According to rev-vdW-DF2, a (0001) thin film of lanthanum(III) chloride (about 9 Å thick, with Br for the outermost Cl) has an ionization potential (IP) of 6.98 eV.

At the SCAN level, the (100) surface of Ga4AlP5 in Imm2 (7.8 Å film) shows an ionization potential (IP) of 5.75 eV.

At the DFT-PBE level, the (010) surface of MgZn3O4 in Cm (8.2 Å film) shows an ionization potential (IP) of 5.89 eV.

At the DFT-PBE level, θ-aluminium oxide (100) (11.6 Å film) shows an ionization potential (IP) of 6.93 eV.

At the DFT-r2SCAN level, a two-dimensional crystal of rhombohedral cadmium(II) chloride in R-3m (2 layers) shows an ionization potential (IP) of 8.39 eV.

According to rSCAN, a sheet of MoSeTe in P63mc (3 layers) (remark: doubtful) has an ionization potential (IP) of 5.74 eV.

At the DFT-HSE06 level, a two-dimensional crystal of BiScSSeTe (remark: doubtful) shows an ionization potential (IP) of 5.89 eV.

At the RPBE level, the neutral sulfur vacancy (VS) (next to 4 Bi and 2 Sb) in a sheet of Bi3SbS3Te3 (20-atom cell) (remark: doubtful) shows an ionization potential (IP) of 4.93 eV.

According to PBE+D3(BJ), the (100) surface of K2HgO2 in I4/mmm (5.8 Å film) has an ionization potential (IP) of 3.02 eV.

At the DFT (LDA) level, the (11-20) surface of AsP in R3m (12.7 Å film) shows an ionization potential (IP) of 5.00 eV.

According to MS2, CuPt-ordered AlGaAs2 (11-20) (8.1 Å film) has an ionization potential (IP) of 5.43 eV.

At the DFT-PBEsol level, hexagonal gadolinium(III) oxide (0001) in P-3m1 (11.7 Å film) shows an ionization potential (IP) of 5.85 eV.

At the PBEsol+D3(BJ) level, orthorhombic LiBC5 (010) in Amm2 (7.6 Å film) shows an ionization potential (IP) of 5.10 eV.

According to DFT-PBEsol, rhombohedral InBP2 (11-20) in R3m (7.2 Å film) has an ionization potential (IP) of 5.05 eV.

According to DFT (LDA), the (010) surface of Si2GeN4 in P21/m (5.9 Å film) has an ionization potential (IP) of 6.33 eV.

According to DFT-r2SCAN, a two-dimensional crystal of trigonal Pt2Se3Te in P3m1 (1 layer) (remark: doubtful) has an ionization potential (IP) of 5.22 eV.

According to DFT-PBEsol, cubic NiTiSi (110) in F-43m (9.9 Å film) has an ionization potential (IP) of 4.19 eV.

According to DFT (LDA), a two-dimensional crystal of rhombohedral InB2N3 in R-3c (2 layers) has an ionization potential (IP) of 5.86 eV.

At the optB86b-vdW level, wolframite indium tantalate (001) (10.3 Å film) shows an ionization potential (IP) of 6.90 eV.

According to DFT-r2SCAN, a two-dimensional crystal of Ga2SeS (remark: doubtful) has an ionization potential (IP) of 6.14 eV.

According to r2SCAN+rVV10, a two-dimensional crystal of 3R-tungsten disulphide in R3m (5 layers) (remark: doubtful) has an ionization potential (IP) of 5.00 eV. In the lab, WS2 (R3m) shows an ionisation energy of 5.74 eV (film, 1 layer).

According to revPBE, the (11-20) surface of NaBiS2 in R-3m (6.1 Å film) has an ionization potential (IP) of 4.45 eV.

According to DFT-PBEsol, tetragonal InNaTe2 (101) in I4/mcm (5.4 Å film) has an ionization potential (IP) of 4.30 eV.

At the DFT-PBEsol level, rhombohedral Mg5S4Te (11-20) in R-3m (3.8 Å film) shows an ionization potential (IP) of 5.18 eV.